DFT (r2SCAN) run on tetragonal Cd₂SiS₄ (P4̄2m, no. 111) finished: mean atomic volume = 24 Å³/atom
r2SCAN+U+rVV10 run on monoclinic CrLuF₅ (C2/c, no. 15) finished: mean atomic volume = 16 Å³/atom
DFT (r2SCAN) run on trigonal NaHSe (P3₁12, no. 151) finished: mean atomic volume = 22 Å³/atom
DFT (r2SCAN) run on tetragonal BaNaSF (P4/nmm, no. 129) finished: mean atomic volume = 23 Å³/atom
r2SCAN+rVV10 run on α-PbSnF4 (P4/nmm) finished: mean atomic volume = 16 Å³/atom
DFT-PBE run on Cs2KGdH6 (Fm-3m) finished: mean atomic volume = 23 Å³/atom
r2SCAN+rVV10 run on tetragonal Sr₂Na₂OTe₂ (I4/mmm, no. 139) finished: mean atomic volume = 26 Å³/atom
DFT (r2SCAN) run on KLiBe2F6 (C2/c) finished: mean atomic volume = 11 Å³/atom
DFT (r2SCAN) run on cotunnite-type TaON finished: mean atomic volume = 9 Å³/atom [observed: TaON (P21/c): volume 10.66 Å³/atom (diffraction)]
r2SCAN+U run on orthorhombic CoKO₂ (Pna2₁, no. 33) finished: mean atomic volume = 15 Å³/atom [observed: CoKO2 (P4/nmm): volume 14.36 Å³/atom (diffraction)]
DFT (r2SCAN) run on monoclinic Fe₂Rb₆O₅ (Cm, no. 8) finished: mean atomic volume = 22 Å³/atom
r2SCAN+rVV10 run on triclinic Pd₂BrCl₃ (P1̄, no. 2) finished: mean atomic volume = 24 Å³/atom
r2SCAN+rVV10 run on tetragonal AgKS (P4/nmm, no. 129) finished: mean atomic volume = 23 Å³/atom
DFT (r2SCAN) run on tetragonal RhRb₄O₅ (I4, no. 79) finished: mean atomic volume = 21 Å³/atom
DFT-PBEsol run on Li2Cu5S5 (P3m1) finished: mean atomic volume = 15 Å³/atom
r2SCAN+rVV10 run on MoSI (P-1) finished: mean atomic volume = 24 Å³/atom
r2SCAN+rVV10 run on orthorhombic IrBiSe (Pmn2₁, no. 31) finished: mean atomic volume = 22 Å³/atom
DFT (r2SCAN) run on rhombohedral RhCo₂Fe₂ (R3̄m, no. 166) finished: mean atomic volume = 12 Å³/atom
hybrid DFT (HSE06) run on double perovskite LaNaCs₂Cl₆ finished: mean atomic volume = 34 Å³/atom
DFT (r2SCAN) run on tetragonal AlPdNiHf (P4/nmm, no. 129) finished: mean atomic volume = 15 Å³/atom
HSEsol run on Tl2SnCl6 (Fm-3m) finished: mean atomic volume = 27 Å³/atom [observed: volume 27.53 Å³/atom (diffraction)]
r2SCAN+rVV10 run on AlCrO3 (R-3) finished: mean atomic volume = 9 Å³/atom
DFT (r2SCAN) run on orthorhombic HfCuRbS₃ (Cmcm, no. 63) finished: mean atomic volume = 22 Å³/atom
DFT (r2SCAN) run on Na2Li2PbO4 (C2/m) finished: mean atomic volume = 11 Å³/atom